{"formula": "orthorhombic CaMg5Pt6(0 1 0) surface", "sg": "Cmmm, orthorhombic", "case": "slab thickness = 19.1 Å", "xc": "HSE03", "vacuum work function [eV]": 3.97}
{"formula": "ilmenite-type zinc metastannate", "lab value": "optical gap = 3.7 eV (at an unstated temperature, by optical absorption)", "xc": "HSE06@PBE", "calculated minimum direct energy gap [eV]": 3.408}
{"formula": "orthorhombic BaPdBiSb", "sg": "Cmcm, orthorhombic", "xc": "PBEsol", "near-Fermi-level density of states (DOS, window half-width ≈ 0.2 eV) [states/eV per atom]": 0.353}
{"formula": "monoclinic SrMoGeO5", "sg": "C2/c, monoclinic", "case": "neutral H at an interstitial site (H_i), 32-atom host supercell", "xc": "HISS", "calculated largest E_g near the Fermi energy [eV]": 1.388, "calculated HOMO-LUMO gap [eV]": 1.388, "net spin magnetisation per cell [μ_B]": 9, "highest spin magnetic moment among all atomic sites [μ_B]": 1.747}
{"formula": "Zr2PtGa2", "sg": "P4/mbm", "xc": "MACE-MPA-0 (machine-learned potential)", "ΔE_f [eV/atom]": -0.79}
{"formula": "rutile vanadium dioxide", "sg": "P4_2/mnm, tetragonal", "case": "Lu on the vanadium site (Lu_V), 1 of 8 replaced", "xc": "sX-LDA", "net spin magnetisation per cell [μ_B]": 6, "highest spin magnetic moment among all atomic sites [μ_B]": 1.227}
{"formula": "SrCaNI", "sg": "R-3m", "case": "(11-20) surface, 3.9 Å film", "xc": "PBEsol+D3(BJ)", "calculated energy gap [eV]": 1.74}
{"formula": "HfNbTi2C4", "sg": "Cm", "case": "(010) surface, 6.3 Å film", "xc": "SevenNet-0 (machine-learned potential)", "E_surf [J/m^2]": 3.19}
{"formula": "monoclinic Ga7AlAs2Sb6", "sg": "Cm, monoclinic", "case": "neutral O at an interstitial site (O_i), 32-atom host supercell", "xc": "MS-PBEl", "calculated largest E_g near the Fermi energy [eV]": 0.306, "calculated HOMO-LUMO gap [eV]": 0.306}
{"formula": "triclinic magnesium titanate (MgTiO3)", "sg": "P-1, triclinic", "case": "(0 0 1) face, slab thickness = 10.1 Å", "xc": "sX-LDA", "ionisation energy [eV]": 8.45}
{"formula": "monoclinic Ga3AlB4N8", "sg": "Cm, monoclinic", "case": "neutral N vacancy (V_N) (site 5 of 6), 32-atom host supercell", "xc": "r2SCAN-L", "net spin magnetisation per cell [μ_B]": 1, "highest spin magnetic moment among all atomic sites [μ_B]": 0.128}
{"formula": "tetragonal Cd5SeTe4", "sg": "I-4m2, tetragonal", "case": "P on the Te site (P_Te) (site 2 of 2), 1 of 12 replaced", "xc": "HSE06", "remark": "doubtful: it includes the strain energy of another functional's geometry", "substitution energy E_sub [eV]": 2.22}
{"formula": "tetragonal TiPtO4(1 0 0) surface", "sg": "I4_1md, tetragonal", "case": "slab thickness = 9.7 Å", "xc": "HSE12+SOC", "remark": "doubtful: the k-points may have missed a band edge, or a crossing of bands", "ionisation energy [eV]": 7.45}
{"formula": "tetragonal Mg4Ag5Zn", "sg": "P4/mmm, tetragonal", "xc": "PET-OMat-S (machine-learned potential)", "bulk modulus B_0 [GPa]": 66}
{"formula": "cubic CsTe2O6", "sg": "Fd-3m, cubic", "case": "neutral O vacancy (V_O), 36-atom host supercell", "xc": "HSE12+SOC", "near-Fermi-level density of states (DOS, window half-width ≈ 0.4 eV) [states/eV per atom]": 0.019}
{"formula": "monoclinic Ag4SbAs3Se4", "sg": "Pm, monoclinic", "xc": "r²SCAN", "average distance between Sb and its 4 nearest neighbours [Å]": 2.679, "average distance between As and its 4 nearest neighbours [Å]": 2.557}
{"formula": "cubic Sr4Sb3", "sg": "I-43d, cubic", "case": "neutral Sb vacancy (V_Sb), 28-atom host supercell, Sr-rich regime", "xc": "r²SCAN", "formation enthalpy [eV]": -2.25}
{"formula": "monoclinic CaNi4Al8", "sg": "C2/m, monoclinic", "case": "neutral Al vacancy (V_Al) (14-fold site), 26-atom supercell, elemental reference states", "xc": "LDA", "remark": "doubtful: it includes the strain energy of another functional's geometry", "formation enthalpy [eV]": 2.03}
{"formula": "Co4Al", "sg": "C2/m", "xc": "PBEsol", "average volume per atom [Å³/atom]": 11.0}
{"formula": "orthorhombic Cr6Rh5Pt(0 0 1) surface", "sg": "Immm, orthorhombic", "case": "slab thickness = 16.7 Å", "xc": "PBEsol", "remark": "doubtful", "mean nearest-neighbour distance [Å]": 2.587, "slab thickness between the outermost nuclei [Å]": 15.06, "shortest interatomic distance [Å]": 2.556}
{"formula": "rock-salt indium nitride", "sg": "Fm-3m, cubic", "case": "Te on the In site (Te_In), 1 of 16 replaced", "xc": "r²SCAN", "unit-cell parameter a [Å]": 4.697, "⟨d_NN⟩ (dopant site, 6-fold coordination) [Å]": 2.341, "lattice volume change on a per-atom basis [%]": 2.273}
{"formula": "orthorhombic iron distannide (FeSn2)", "sg": "Fmmm, orthorhombic", "case": "Pb on the Fe site (Pb_Fe), 1 of 12 replaced", "xc": "SOGGA", "remark": "doubtful: it includes the strain energy of another functional's geometry", "substitution energy E_sub [eV]": 3.01}
{"formula": "ScMo2Al4", "sg": "I4/mmm", "case": "neutral C interstitial, 28-atom cell", "xc": "r²SCAN", "maximum host-atom displacement [Å]": 0.510}
{"formula": "Rh5AgIn4", "sg": "P4/mmm", "case": "(101) surface, 12.5 Å film", "xc": "HSE06", "calculated energy gap [eV]": 0.00}